Computed values

W₂Si (space group I4/mcm) / optB86b-vdW / frequency of the lowest-lying optic mode at the zone centre 109 1/cm / maximum phonon frequency ω_max at the Gamma point (no NAC) 489 1/cm
HoRuSi2 (space group P21/m) / isotropic Eliashberg theory in r²SCAN / superconducting critical temperature Tc from the isotropic Eliashberg equations 0.7 K
Zn₂SiS₄ (space group I4̄2m), temperature: 300 / Boltzmann equation in PBEsol / average lattice thermal conductivity at 300 K from the Boltzmann transport equation (PBEsol) 12.07 W/m-K / phonon thermal conductivity κph in the direction where it is lowest, from the Boltzmann equation with the PBEsol functional at 300 K 10.83 W/m-K / max/min anisotropy ratio of κ_lat at 300 K from Boltzmann transport calculations using the PBEsol functional 1.34 / phonon ⟨Γ/ω⟩ at 300 K (PBEsol, BTE) 1.52 % / fraction of lattice thermal conductivity due to wave-like tunneling at 300 K from the Boltzmann transport equation with PBEsol 0.77 %
V₆CdCu₉Rb₂O₂₆ (space group Pm), temperature: 300, mass of: Cd, mass: 63.5 / Boltzmann equation in r²SCAN+U, with Cd's mass set to 63.5 (remark: without scattering by spins) / b-axis lattice thermal conductivity κl at T = 300 K from Boltzmann transport theory in r2SCAN+U, with one element assigned a different mass 1.09 W/m-K / lattice thermal conductivity along the c axis at 300 K (BTE, r2SCAN+U, one element's mass altered) 0.64 W/m-K
MnCu₄Se₄ (space group I4̄2m) / DFT (r2SCAN) / largest site-resolved magnetic moment 3.75 Bohr magnetons / net magnetization 0.21 T / Fermi-level spin polarization magnitude 52 % / energetic preference for ferromagnetism over the lowest-lying alternative ordering 23 meV per magnetic atom
NaCl-type CaTe / derived from AMSET without the carriers' screening of phonons (r²SCAN's bands fitted to HSE06's, with spin-orbit coupling), and from the phonons' Boltzmann equation (r²SCAN+rVV10) / n-type zT_max at 900 K with κ_lat extrapolated from 300 K 0.334
(041) ZnPd₅Mn₂ surface (space group Pbam) / DFT (r2SCAN) / surface energy σ 1.55 J/m^2
Ta₄SrO₁₀ (space group P1) / hybrid DFT (HSE06) / calculated smallest direct band-gap energy Eg,dir 1.05 eV
3R-TaS2 (space group R3m) / r²SCAN+rVV10 / E_form -1.21 eV/atom; vs measured: TaS2 (phase not stated): formation enthalpy = -354 kJ/mol (298.15 K)
tetragonal rutile SnO₂ / DFT (r2SCAN) / V/N 12.1 A^3/atom; vs measured: volume = 11.92 Å³/atom (diffraction)
Al₂SiTe (space group Pna2₁) / r²SCAN with the gap of HSE06, with independent particles / largest principal static electronic refractive index n(0) 3.10 / WDD single-effective-oscillator energy Eo 4.2 eV
(201̄) In₅Mg₇ surface (space group C2/m) / DFT (r2SCAN) / surface energy σ 0.58 J/m^2
LiAlSi (space group F-43m) / a fit to the RPA's screening (on r²SCAN's bands) / inverse screening length μ 1.17 Å⁻¹
Bi₂Pd₂Ac (space group P2₁/m) / Ziman's formula (on r²SCAN's electron-phonon coupling, with PBEsol's spin-orbit correction) / temperature coefficient of the phonon-limited resistivity at 300 K (r2SCAN, with any spin-orbit correction) 0.339 % per K
ordered MgSe₀.₅S₀.₅ (space group P4̄m2) / r²SCAN, from the elastic constants / longitudinal sound velocity vl (polycrystalline average) 5.44 km s⁻¹ / vt (polycrystal) 2.67 km s⁻¹ / Debye characteristic temperature from elastic data 303 K
(110) Zn₅Cu₄La₂ surface (space group Fmmm) / DFT (r2SCAN) / surface energy σ 1.17 J/m^2
Mo₃In₂O₁₂ (space group Pbcn) / hybrid DFT (HSE06) / calculated smallest direct band-gap energy Eg,dir 5.66 eV / calculated SOC-corrected band gap 5.62 eV / ρ 3.68 g/cm^3 / E_hull (compound itself excluded from the hull) -87 meV per atom
GaLiO₂ (space group Pna2₁) / r²SCAN+rVV10 / V/N 10.6 A^3/atom; vs measured: volume = 10.75 Å³/atom (diffraction)
GaTiTaO6 (space group P42nm) / r²SCAN with independent particles and HSE06's gap, at long wavelengths / Δn(ω→0) in the IPA 0.129 / long-wavelength refractive index (IPA) 2.21
Ag3InGa2Se6 (space group I-4) / G0W0 with spin-orbit coupling / calculated energy gap 1.24 eV
(110) CdAu₃ surface (space group Pm3̄m) / DFT (r2SCAN) / surface energy σ 0.90 J/m^2
pyrochlore Sn₂Bi₂O₇ (space group Fd3̄m) / an optimally tuned hybrid with spin-orbit coupling / calculated energy gap 3.68 eV; vs measured: Sn2Bi2O7 (phase not stated): optical gap = 2.75 eV (Tauc plot, hydrothermal powder, UV-vis diffuse reflectance)
NbCrGe (space group P-62m), (10-11) surface / r²SCAN+rVV10 / surface energy σ 2.36 J/m^2
InCu₄Mg (space group F4̄3m) / G0W0 from r²SCAN / inelastic lifetime τ of 2 eV electrons in the G0W0 approximation 19.3 fs / G0W0 electron inelastic mean free path at 2 eV 14.1 nm / G0W0 electron inelastic mean free path at 5 eV 3.66 nm / G0W0 quasiparticle lifetime of holes 2 eV below the Fermi level 12.3 fs / hot-hole inelastic mean free path λh at 2 eV from one-shot GW 1.6 nm